tetragonal iron cobalt silicide (FeCoSi4) (space group I422) by HSE06 hybrid DFT => near-Fermi-level density of states (DOS, window half-width ≈ 0.4 eV) 0.317 states/eV per atom, Voigt–Reuss–Hill shear modulus 125.6 GPa, Young's modulus (Voigt–Reuss–Hill average) 314.1 GPa, elastic modulus C11 401.4 GPa, elastic modulus C12 131.6 GPa, elastic modulus C13 104.3 GPa
Hf2SnPtSe8 (space group P2/m), -2.4% uniaxial strain along [100] by r²SCAN+D3(BJ) => near-Fermi-level density of states (DOS, window half-width ≈ 0.4 eV) 0.194 states/eV per atom, elastic strain energy 3.375 meV per atom, uniaxial stress σ (positive in tension) -1.919 GPa
monoclinic intermetallic Ta2NbRu6Pt3 (space group C2/m), P = 8 GPa by HSEsol => near-Fermi-level density of states (DOS, window half-width ≈ 0.4 eV) 0.451 states/eV per atom
CaLa2InO (space group P4/mmm) by HSE06 hybrid DFT => near-Fermi-level density of states (DOS, window half-width ≈ 0.4 eV) 0.415 states/eV per atom
HfScCo (space group Ima2) by DFT (PBEsol) => near-Fermi-level density of states (DOS, window half-width ≈ 0.4 eV) 1.092 states/eV per atom, frequency of the highest optical mode at Γ in the computed cell 245.8 cm⁻¹
monoclinic Sr3Ca3CoCu2Al3 (space group Cm), P = 0.5 GPa by r²SCAN+rVV10 => near-Fermi-level density of states (DOS, window half-width ≈ 0.4 eV) 0.838 states/eV per atom
LiNi2AsP (space group Cmcm) by r2SCAN meta-GGA => near-Fermi-level density of states (DOS, window half-width ≈ 0.4 eV) 0.520 states/eV per atom, Voigt–Reuss–Hill shear modulus 31.41 GPa, Young's modulus (Voigt–Reuss–Hill average) 85.81 GPa, frequency of the highest optical mode at Γ in the computed cell 387.1 cm⁻¹, formation energy referenced to the I4/mmm phases of LiNi2P2 and LiNi2As2 7.919 meV per atom, Poisson's ratio νH in the Hill approximation 0.366
tetragonal intermetallic Y3AgZn2 (space group P4/mmm) by HSE06 hybrid DFT => near-Fermi-level density of states (DOS, window half-width ≈ 0.4 eV) 0.617 states/eV per atom
tetragonal intermetallic NiPdAu2In8 (space group I4/mmm), with the lattice vectors of NiPdAu2Sn8 by r2SCAN meta-GGA => near-Fermi-level density of states (DOS, window half-width ≈ 0.4 eV) 0.382 states/eV per atom
La3ScS4 (space group Pm-3m) by r2SCAN meta-GGA => near-Fermi-level density of states (DOS, window half-width ≈ 0.4 eV) 0.620 states/eV per atom, frequency of the highest optical mode at Γ in the computed cell 282.8 cm⁻¹, formation energy referenced to the Fm-3m phases of ScS and LaS 118.2 meV per atom
AlB2-type YB2 by HSE12s => near-Fermi-level density of states (DOS, window half-width ≈ 0.4 eV) 0.249 states/eV per atom
triclinic intermetallic SrAuIn (space group P-1) by DFT-LDA => near-Fermi-level density of states (DOS, window half-width ≈ 0.4 eV) 0.541 states/eV per atom
Zr3Co4Ge4 (space group Immm), -2.4% biaxial strain in the (001) plane, other dimensions held by DFT (PBEsol) => near-Fermi-level density of states (DOS, window half-width ≈ 0.4 eV) 0.683 states/eV per atom, elastic strain energy 23.59 meV per atom, direction-averaged in-plane stress σip (positive for tension) -11.60 GPa
Ni3IrCo4 (space group C222) by r²SCAN+rVV10 => near-Fermi-level density of states (DOS, window half-width ≈ 0.4 eV) 0.843 states/eV per atom, electron spin polarization in an energy window around EF -58.20 %, max. atomic spin moment ms 2.019 Bohr magnetons, formation energy referenced to the I41/amd phases of IrCo and NiCo -6.186 meV per atom
orthorhombic intermetallic HfRu2Ga (space group Immm) by r²SCAN+SOC => near-Fermi-level density of states (DOS, window half-width ≈ 0.4 eV) 0.847 states/eV per atom
cubic intermetallic MnGa4 (space group Im-3m), (001) in-plane biaxial strain of +1% by DFT (PBEsol) => near-Fermi-level density of states (DOS, window half-width ≈ 0.4 eV) 0.412 states/eV per atom, frequency of the highest optical mode at Γ in the computed cell 340.5 cm⁻¹, max. atomic spin moment ms 1.083 Bohr magnetons, elastic strain energy 2.046 meV per atom, direction-averaged in-plane stress σip (positive for tension) 1.911 GPa [experimental value: MnGa4 (Im-3m): ordered moment 0.8 μB (for Mn, at 1.5 K, by neutron powder diffraction, on a polycrystal)]
orthorhombic niobium sulfide (NbS) (space group Cmcm) by HSE06 hybrid DFT => near-Fermi-level density of states (DOS, window half-width ≈ 0.4 eV) 0.511 states/eV per atom
trigonal barium calcium ruthenium oxide (Ba3CaRu2O9) (space group P-3m1) by r2SCAN meta-GGA => near-Fermi-level density of states (DOS, window half-width ≈ 0.4 eV) 0.617 states/eV per atom
rhombohedral zirconium titanium telluride (ZrTi3Te8) (space group R-3m) by WC (remark: doubtful) => near-Fermi-level density of states (DOS, window half-width ≈ 0.4 eV) 0.484 states/eV per atom
tetragonal niobium rhodium bismuth antimonide (Nb2Rh2BiSb) (space group P-4m2) by AM05 => near-Fermi-level density of states (DOS, window half-width ≈ 0.4 eV) 1.151 states/eV per atom, max. atomic spin moment ms 0.000 Bohr magnetons
monoclinic niobium tungsten sulfide (Nb3WS8) (space group C2/m) by DFT-LDA => near-Fermi-level density of states (DOS, window half-width ≈ 0.4 eV) 0.509 states/eV per atom
LaW2Si2C (space group P4/mmm) by DFT-LDA => near-Fermi-level density of states (DOS, window half-width ≈ 0.4 eV) 0.437 states/eV per atom
cubic intermetallic Pt4Mg3In5 (space group P-43m) by DFT (PBEsol) => near-Fermi-level density of states (DOS, window half-width ≈ 0.4 eV) 0.445 states/eV per atom
tetragonal intermetallic Ca6MgCd3Al2 (space group I4mm) by optB86b-vdW => near-Fermi-level density of states (DOS, window half-width ≈ 0.4 eV) 0.622 states/eV per atom
tetragonal intermetallic RhCd2Zn3 (space group P4/mmm) by r2SCAN meta-GGA => near-Fermi-level density of states (DOS, window half-width ≈ 0.4 eV) 0.310 states/eV per atom, frequency of the highest optical mode at Γ in the computed cell 216.9 cm⁻¹
trigonal titanium niobium aluminum carbide (Ti2NbAlC2) (space group P3m1) by HSE03 => near-Fermi-level density of states (DOS, window half-width ≈ 0.4 eV) 0.275 states/eV per atom
orthorhombic intermetallic BaAu2ZnIn (space group F222) by r2SCAN meta-GGA => near-Fermi-level density of states (DOS, window half-width ≈ 0.4 eV) 0.502 states/eV per atom
LaPdGa (space group Imm2) by r2SCAN meta-GGA => near-Fermi-level density of states (DOS, window half-width ≈ 0.4 eV) 0.618 states/eV per atom, ħω_p (directional average) 3.703 eV, direction-averaged ρλ 17.53 10⁻¹⁶ Ω m²
tetragonal neodymium indium oxide (NdInO) (space group P4/nmm) by r2SCAN meta-GGA => near-Fermi-level density of states (DOS, window half-width ≈ 0.4 eV) 1.215 states/eV per atom, electron spin polarization in an energy window around EF 70.99 %, max. atomic spin moment ms 3.063 Bohr magnetons
tetragonal intermetallic Ti3Mo2Al (space group P4/mmm) by BEEF-vdW => near-Fermi-level density of states (DOS, window half-width ≈ 0.4 eV) 1.066 states/eV per atom
Hf3SnSe8 (space group P-3m1) by vdW-DF-cx => near-Fermi-level density of states (DOS, window half-width ≈ 0.4 eV) 0.210 states/eV per atom
YNi4Ge (space group Cmmm) by optB88-vdW => near-Fermi-level density of states (DOS, window half-width ≈ 0.4 eV) 0.666 states/eV per atom